{"formula": "WC-type TaC", "sg": "P-6m2", "xc": "PBEsol", "density of states within about 0.2 eV of the Fermi level [states/eV per atom]": 0.806, "mean Fermi velocity [10⁵ m/s]": 3.766}
{"formula": "Ti3Cu", "sg": "Pm-3n", "xc": "PBEsol", "volume [Å³ per atom]": 15.0, "observed": "Ti3Cu (P4/mmm): volume 15.53 Å³/atom (diffraction)"}
{"formula": "WGe", "sg": "P-6m2", "xc": "r2SCAN", "bulk modulus [GPa]": 212}
{"formula": "CdSeTeZn", "sg": "P3m1, trigonal", "case": "ε_biax = -1% in the (0001) plane", "xc": "PBEsol", "volume [Å³ per atom]": 27.7}
{"formula": "Co₂GeSi", "sg": "P4/mmm, tetragonal", "case": "+2% strain along the [110] axis, no transverse cell relaxation", "xc": "LDA", "density of states within about 0.2 eV of the Fermi level [states/eV per atom]": 0.928, "mean Fermi velocity [10⁵ m/s]": 2.896, "spin polarisation near the Fermi level [%]": -34.17, "largest spin moment on one atom [μB]": 0.384, "energy relative to the unstrained cell [meV/atom]": 2.581, "uniaxial stress, positive in tension [GPa]": 3.984}
{"formula": "CoCuNi₂", "sg": "F4̄3m, cubic", "xc": "SevenNet-l3i5 (machine-learned potential)", "elastic constant C11 [GPa]": 149.2, "elastic constant C12 [GPa]": 188.1, "elastic constant C44 [GPa]": 145.1}
{"formula": "cubic AlLaO₃", "sg": "Pm3̄m, cubic", "case": "ε_biax = +4.5% in the (111) plane", "xc": "LAK", "lowest optical phonon at the zone centre (negative if imaginary) [cm⁻¹]": 94.72}
{"formula": "GeSn₂Te₃", "sg": "P3̄m1, trigonal", "xc": "PBE", "volume [Å³ per atom]": 30.7}
{"formula": "Al₂GaIn₃Se₄Te₂", "case": "freestanding sheet", "xc": "PBEsol", "hole mass (harmonic mean over directions) [m_e]": 0.265}
{"formula": "BiSbSeTe₂", "case": "freestanding sheet, in the unit cell of InSbSeTe₂", "xc": "rSCAN", "remark": "doubtful", "electron affinity [eV]": 4.27}
{"formula": "hexagonal La₂O₃", "sg": "P3̄m1, trigonal", "case": "ε_biax = +3% in the (0001) plane", "xc": "PBE", "computed band gap [eV]": 3.57, "observed": "unstrained La2O3 (P-3m1): band gap 5.4 eV (single crystal, optical absorption edge)"}
{"formula": "I₆LiSbTl₂", "sg": "Fm3̄m, cubic", "xc": "LDA", "lowest optical phonon at the zone centre (negative if imaginary) [cm⁻¹]": -49.64}
{"formula": "FePS₃", "sg": "C2/m, monoclinic", "case": "+2.4% equibiaxial strain in (001), other strain components zero", "xc": "HSE06", "remark": "not the ground state", "computed smallest direct gap [eV]": 2.745, "largest spin moment on one atom [μB]": 3.540, "observed": "unstrained FePS3 (monoclinic layered, C2/m): ordered moment 4.52 μB (single crystal, for Fe, 2 K, single-crystal neutron diffraction)"}
{"formula": "Mg₂O₃Zn", "sg": "C2/m, monoclinic", "xc": "PBEsol", "hole mass (harmonic mean over directions) [m_e]": 1.425}
{"formula": "AlCu₂InO₄", "sg": "P2/m, monoclinic", "case": "-2.4% equibiaxial strain in (001), other strain components zero", "xc": "PBE", "mean distance to the nearest neighbour [Å]": 1.893, "shortest distance from O to its first shell of neighbours [Å]": 1.841, "longest distance from O to its first shell of neighbours [Å]": 2.174}
{"formula": "Cd₅S₂SeTe₂", "sg": "R3m, rhombohedral", "case": "-2.25% strain along the [0001] axis, no transverse cell relaxation", "xc": "Stillinger-Weber (force field)", "energy relative to the unstrained cell [meV/atom]": 4.487, "uniaxial stress, positive in tension [GPa]": -2.238}
{"formula": "NbTaTi₂W₄", "sg": "P2/m, monoclinic", "case": "uniaxial strain ε = +1.5% along [100]", "xc": "PET-OMat-S (machine-learned potential)", "energy relative to the unstrained cell [meV/atom]": 1.694, "uniaxial stress, positive in tension [GPa]": 2.136}
{"formula": "PbZrO3", "sg": "P4mm", "case": "-1% biaxial strain in the (001) plane", "xc": "r²SCAN+rVV10", "hole mass (harmonic mean over directions) [m_e]": 0.564}
{"formula": "MoO₁₂W₃", "sg": "Pmm2, orthorhombic", "case": "uniaxial strain ε = +1.5% along [001]", "xc": "PBEsol", "longest distance from Mo to its first shell of neighbours [Å]": 1.891, "mean transverse strain [%]": -0.244}
{"formula": "Ti2Te3", "sg": "P-31c", "case": "+1.6% uniaxial strain along [0001]", "xc": "PBEsol", "volume [Å³ per atom]": 23.9}
{"formula": "Te₂Ti", "case": "freestanding sheet, in the unit cell of MoTe₂", "xc": "PBE", "computed band gap [eV]": 0.00}
{"formula": "Cl₄CuIn", "sg": "R3̄m, rhombohedral", "xc": "MACE-MPA-0 (machine-learned potential)", "formation energy [eV per atom]": -0.76}
{"formula": "Nowotny–Juza AsLiZn", "xc": "MACE-MPA-0 (machine-learned potential)", "remark": "without LO-TO splitting", "highest zone-center phonon frequency [cm⁻¹]": 311}
{"formula": "MgN₂Si", "sg": "R3m, rhombohedral", "case": "+3% equibiaxial strain in (0001), other strain components zero", "xc": "rSCAN", "energy relative to the unstrained cell [meV/atom]": 24.65, "mean in-plane stress, positive in tension [GPa]": 11.60}
{"formula": "N₂ScY", "sg": "P3m1, trigonal", "xc": "MACE-MPA-0 (machine-learned potential)", "remark": "doubtful", "formation energy [eV per atom]": -1.68}
{"formula": "GeO₈Zr₃", "sg": "Pmmm, orthorhombic", "xc": "HSE06@PBE", "computed band gap [eV]": 3.12}
{"formula": "W2O3Te3", "sg": "Cmm2", "xc": "PET-MAD-S 1.6 (machine-learned potential)", "remark": "doubtful: it relaxed to a cell whose proportions differ from the given one's by over 8%", "bulk modulus [GPa]": 17}
{"formula": "CdCl₂", "case": "freestanding sheet, biaxial strain ε_∥ = +1%", "xc": "HSE06", "electron affinity [eV]": 3.44}
{"formula": "NiSi₄Ti₂W", "sg": "Pm, monoclinic", "xc": "MACE-MPA-0 (machine-learned potential)", "lowest optical phonon at the zone centre (negative if imaginary) [cm⁻¹]": 102.5}
{"formula": "CdMn₂Te₃", "sg": "P3m1, trigonal", "case": "uniaxial strain ε = +2% along [0001]", "xc": "PBEsol", "net magnetic moment [μB per atom]": 0.00}
{"formula": "WHfSi2O8", "sg": "Imm2", "case": "+2% biaxial strain in the (001) plane", "xc": "WC", "remark": "doubtful: the gap is so narrow that the bands may be crossed or inverted", "computed band gap [eV]": 0.07}
{"formula": "Ge₅Si", "sg": "Imm2, orthorhombic", "case": "uniaxial strain ε = -2% along [100]", "xc": "GW (G₀W₀@PBEsol)", "computed band gap [eV]": 0.72}